Within HSE, GaAlAsSb (Pmm2) is found to have an average volume per atom of 25.9 Å^3/atom.
Ba2Ag6In (P-3m1) was studied in r²SCAN-L, where its average volume per atom equals 25.4 Å^3/atom.
Within HSE, InGa4Sb5 (Imm2) is found to have an average volume per atom of 30.0 Å^3/atom.
Sc2S (P63/mmc) was studied in PET-OMat-S (machine-learned potential), where its average volume per atom equals 21.0 Å^3/atom.
Within GGA-PBEsol, Zr2PtGe2 (P4/mbm) is found to have an average volume per atom of 17.4 Å^3/atom.
Within GGA-PBEsol, Mg2Hg3SSe4 (Cm) is found to have an average volume per atom of 27.1 Å^3/atom.
Na2LaSbTeS3 (Pm) was studied in PET-OMAD-S (machine-learned potential), where its average volume per atom equals 25.7 Å^3/atom.
Within HSE06+D3, Bi2Sb4STe8 (Cm) is found to have an average volume per atom of 32.1 Å^3/atom.
HgZn3S3Te (P3m1) was studied in Stillinger-Weber (force field), where its average volume per atom equals 23.4 Å^3/atom.
α-Mg2C3 was studied in Hartree-Fock, where its average volume per atom equals 13.0 Å^3/atom.
Fe5Sn (P2/m) was studied in MACE-MPA-0 (machine-learned potential), where its average volume per atom equals 13.2 Å^3/atom.
Li3CeBi2 (P-3m1) was studied in MACE-MPA-0 (machine-learned potential), where its average volume per atom equals 23.9 Å^3/atom. When it is measured, the volume is 23.63 Å³/atom (200 K, diffraction).